| Formula | Symmetry | Case | Method | Remark | Result | experimental value |
|---|---|---|---|---|---|---|
| monoclinic Sc₅SiSeS₃ | Cm, No. 8 | biaxial ε∥ = -3.6%, (010) plane | PET-OMat-S (machine-learned potential) | - | energy relative to the unstrained cell 39.11 meV/atom; mean in-plane stress, positive in tension -10.14 GPa | - |
| orthorhombic Cr₂B | - | uniaxial [100] strain of +3% | GGA-PBEsol | - | calculated band gap 0.0 eV | unstrained Cr2B (Fddd): band gap 0 eV (a metal, no gap) |
| tetragonal VCu₂NaS₄ | P4̄2m, No. 111 | uniaxial [110] strain of +1.2% | LDA | doubtful | hole mass (harmonic mean over directions) 0.803 m_e | - |
| orthorhombic Hg₅Pt₃ | Cmmm, No. 65 | in the Pt₃Ag₅ lattice | r2SCAN-L | - | calculated band gap 0.0 eV | - |
| orthorhombic ordered HgS₀.₂Te₀.₈ | Imm2, No. 44 | - | PET-OMat-S+D3(BJ) (machine-learned potential) | - | bulk modulus 40 GPa | - |
| orthorhombic NbTlF₈ | Amm2, No. 38 | - | GGA-PBEsol | doubtful | hole mass (harmonic mean over directions) 0.919 m_e | - |
| tetragonal MoHfN₂ | P4/mmm, No. 123 | - | GGA-PBEsol | - | density 11.83 g/cm³; mean distance to the nearest neighbour 2.193 Å; lattice constant a 3.101 Å; lattice constant c 4.417 Å; mean distance from the Hf site to its 6 nearest neighbours 2.198 Å | - |
| trigonal PbSi₅Ge₆ | P3m1, No. 156 | - | GGA-PBEsol | - | volume 23 Å³/atom | - |
| tetragonal Co₈Ir | I4/mmm, No. 139 | - | PET-OMat-S (machine-learned potential) | - | shear modulus (Hill average) 96.13 GPa; Young's modulus (Hill average) 241.6 GPa; elastic constant C11 328.6 GPa; elastic constant C12 43.00 GPa; elastic constant C13 127.1 GPa; elastic constant C33 236.0 GPa | - |
| cubic CaSiO3 perovskite | Pm-3m | at 6 GPa | N12 | - | volume 9 Å³/atom | CaSiO3 (P-1) at ambient pressure: volume 12.18 Å³/atom (diffraction) |
| Sc2InGaO6 | R3 | - | mBJ | - | electron effective mass 0.54 m_e | - |
| trigonal MoTa₂Si₂C₅ | P3m1, No. 156 | ordering with P3m1 symmetry, 43% of pairs unlike | LDA | - | density of states within about 0.4 eV of the Fermi level 0.437 states/eV per atom | - |
| Ba4CaTe5 | R-3m | -1.5% biaxial strain in the (0001) plane | r²SCAN | - | energy relative to the unstrained cell 3.231 meV/atom; mean in-plane stress, positive in tension -0.790 GPa | - |
| MgCu4Sn-type Ni₄LaMg | - | biaxial ε∥ = +1.5%, (001) plane | LDA | - | density of states within about 0.2 eV of the Fermi level 0.982 states/eV per atom | - |
| rhombohedral Pb₂Au₂Mg₂Sr | R3̄m, No. 166 | - | rMS-RPBEl | - | formation energy -0.5 eV/atom | - |
| tetragonal Pt₉Ti₂Mg | P4/mmm, No. 123 | - | EAM (force field) | - | bulk modulus 210 GPa | - |
| rhombohedral TaLaSr₂O₆ | R3̄, No. 148 | - | GGA-PBEsol | - | onset of strong absorption (10 per μm) 4.487 eV; reflectance at 589 nm 13.86 %; refractive index at 589 nm 2.186; extinction coefficient at 589 nm 0.000; refractive index at 193 nm 1.995; extinction coefficient at 193 nm 1.318 | - |
| V2In | Cmcm | - | r²SCAN | doubtful: the cells may differ in a second way, such as a distortion that only some of them made, so their differences needn't come from the stated change | reflectance at 589 nm 53.85 %; refractive index at 589 nm 3.689; refractive index at 193 nm 1.623; extinction coefficient at 193 nm 2.410 | - |
| orthorhombic CrBaO₄ | Pnma, No. 62 | - | r2SCANh | - | median energy of the optical transitions 7.426 eV | - |
| orthorhombic In₃Sc₄Ge | Pmm2, No. 25 | - | MACE-MPA-0 (machine-learned potential) | - | bulk modulus 64 GPa | - |
| orthorhombic InS | Pnnm, No. 58 | uniaxial [001] strain of +0.5% | HSE | - | calculated band gap 2.6 eV | unstrained InS (orthorhombic, Pnnm): band gap 2.07 eV (4.2 K) |
| Pb3S2Br2 | C2/m | - | MACE-MPA-0 (machine-learned potential) | - | volume 35 Å³/atom | - |
| triclinic Zn₅Te₂SSe₂ | P1, No. 1 | ordering with P1 symmetry, 61% of pairs unlike | HSE | - | calculated band gap 2.3 eV | - |
| tetragonal AuSrO₂ | P4/mmm, No. 123 | - | r²SCAN | - | elastic constant C33 135.1 GPa; elastic constant C44 25.30 GPa; Poisson's ratio (Hill average) 0.313; longitudinal speed of sound in a polycrystal 4.499 km/s; transverse speed of sound in a polycrystal 2.349 km/s; elastic Debye temperature 316.1 K | - |